Calculated properties

Task: estimate the HSE06@PBE result for AlBN2 (P3m1).
Answer: calculated VBM–CBM gap 5.54 eV

Task: estimate the DFT (PBEsol) result for Ga2In3Sb3As2 (Imm2).
Answer: crystal density 5.618 g/cm³, nearest-neighbor distance averaged over all atoms 2.641 Å, unit-cell parameter a 4.368 Å, cell length b 4.380 Å, c-axis lattice parameter 30.87 Å and average distance from the Sb site to its 4 nearest neighbors 2.716 Å

Q: What does DFT (PBEsol) give for copper oxide (CuO) (P4_2/mmc) (sheared by +1.5% between the [110] and [001] axes)?
A: The minimum optical phonon frequency ω_min at the Γ point (imaginary modes negative) is 169.5 cm^-1.

Task: estimate the PBE+D3(BJ) result for Hf3SSe5 (P3m1).
Answer: ΔH_f -1.40 eV/atom

Q: What does DFT (PBE) give for cristobalite-type AlPO4 (I-4)?
A: The average volume per atom is 16.1 A^3/atom.
In experiments on AlPO4 (P3221), the volume is 12.88 Å³/atom (298 K, diffraction).

Q: What does DFT (r2SCAN) give for CaCO3 (Pnma) (remark: doubtful)?
A: The direction-averaged hole mass m_h (harmonic mean) is 2.769 m₀.

Task: estimate the DFT (PBE) result for barium zirconium oxide (Ba2Zr7O16) (R-3).
Answer: direction-averaged hole mass m_h (harmonic mean) 2.555 m₀

Task: estimate the DFT (r2SCAN) result for ZrHfSi2O8 (C222) (using the HfZrTi2O8 cell parameters).
Answer: calculated VBM–CBM gap 3.97 eV

Task: estimate the PBE+U result for SnHfO3 (Pm-3m).
Answer: calculated direct band gap 1.796 eV

Q: What does PW91 give for Nb2CSi (Pmmn) (at a pressure of 4 GPa)?
A: The density of states within about 0.2 eV of the Fermi energy is 0.546 states/eV per atom.

Q: What does rVV10 give for ordered Sn0.5Ge0.5Se2 (P-3m1)?
A: The ΔH_f is -0.17 eV/atom.

Q: What does HSE06@PBE give for AlF3 (Cmcm)?
A: The calculated direct band gap is 9.815 eV.
Experimentally, AlF3 (R-3c) has a band gap of 11.0 eV (approximate value).

Task: estimate the DFT (PBE) result for wurtzite AlSb (P6_3mc) (under biaxial strain of +2.4% in the (11-20) plane).
Answer: minimum optical phonon frequency ω_min at the Γ point (imaginary modes negative) 50.33 cm^-1

Task: estimate the PET-OMat-S+D3(BJ) (machine-learned potential) result for Al5B2P7 (Imm2) (remark: without LO-TO splitting).
Answer: ω_max(Γ) 688 cm^-1

Q: What does DFT (PBE) give for barium calcium titanium oxide (BaCaTi2O6) (P4/mmm) (using the BaCaHf2O6 cell parameters) (remark: doubtful)?
A: The m_e* is 0.68 m₀.

Q: What does DFT (PBEsol) give for CdSeO3 (Pnma) (+2.4% biaxial strain in the (010) plane)?
A: The maximum distance from Se to its first-shell neighbors is 1.740 Å and the ε_zz (z normal to the (010) plane) is -2.788 %.